DFT results

crystal, space group, case, theory, remark, result, observed
rock-salt titanium nitride, -, -, DFT-PBEsol, -, bulk modulus 302 GPa, bulk modulus 318 GPa (rock-salt)
wurtzite boron phosphide, -, "+2% equibiaxial strain in (0001), other strain components zero", GFN1-xTB (tight binding), -, energy difference ΔE with respect to the unstrained lattice 12.43 meV per atom; mean in-plane stress (negative in compression) 7.947 GPa, -
rock-salt CsH, Fm-3m, -, r²SCAN+D3(BJ), -, mean atomic volume 31.8 Å3/atom, volume 32.40 Å³/atom (diffraction)
AlB2-type YB2, P6/mmm, -, DFT-PBEsol, -, phonon contribution to the basal-plane electrical resistivity at 300 K 12.14 μΩ·cm; 300 K lattice-scattering resistivity along c 14.92 μΩ·cm; electron-phonon coupling constant λ 0.381; electron mean free path at 300 K 10.02 nm, "resistivity 39 μΩ cm (AlB2 type, single crystal, in the basal plane), resistivity 39 μΩ cm (298 K)"
RuWTa2, No. 123, -, DFT-r2SCAN, without LO-TO splitting, highest Γ-point phonon frequency 214 cm^-1, -
InAlSb2, P3m1, -, PET-OMAD-S (machine-learned potential), -, GH 22.27 GPa; Young's modulus E in the Hill approximation 57.56 GPa; C11 76.09 GPa; C12 33.51 GPa; C13 26.46 GPa; C33 90.56 GPa, -
zircon-type lutetium phosphate, No. 141, -, PET-OMAD-S (machine-learned potential), -, mean atomic volume 11.7 Å3/atom, "volume 11.44 Å³/atom (298 K, diffraction)"
B2 MgAg, Pm-3m, -, DFT-PBEsol, -, bulk modulus 74 GPa, bulk modulus 66 GPa